compound & symmetry & case & functional & mean atomic volume [Å³ per atom] & lab value \\
\hline
NaIrTe2 & P-3m1 & - & HISS & 25.0 & - \\
Hf3ON & R3m & - & r²SCAN & 13.9 & - \\
CaNiGeH & P4/nmm & - & PBEsol & 14.7 & volume 15.56 Å³/atom (diffraction) \\
In4PNSb2 & Amm2 & - & r2SCAN+SOC & 27.0 & - \\
ZrNi2Si2 & I4/mmm & -2.25% isotropic strain within the (110) plane & GAM & 12.6 & unstrained ZrNi2Si2 (I4/mmm): volume 13.61 Å³/atom (diffraction) \\
CuAg2C3N3S3 & Cm & - & PBEsol & 19.8 & - \\
In2GaP3 & P3m1 & - & PBEsol & 23.6 & - \\
lutetium orthovanadate (LuVO4) & Cmcm & - & SevenNet-0+D3(BJ) (machine-learned potential) & 14.3 & LuVO4 (I41/amd): volume 12.80 Å³/atom (298 K, diffraction) \\
InAl2PBi2 & P3m1 & - & r²SCAN & 29.9 & - \\
MgCdS2 & P-4m2 & - & r²SCAN & 24.0 & - \\
Zn3Te2Cl2 & I213 & - & PET-MAD-S 1.6 (machine-learned potential) & 26.4 & - \\
Ge2P3N & P21 & - & PET-OMAD-S (machine-learned potential) & 16.1 & - \\
Ni2AuGa & Fm-3m & - & PBEsol & 12.8 & - \\
Tl2SiCl6 & Fm-3m & - & LDA & 22.6 & - \\
CuPS & Pmn21 & - & HSE06 & 16.2 & - \\
Be2SnGeSb2As2 & C2 & - & HSE06 & 23.7 & - \\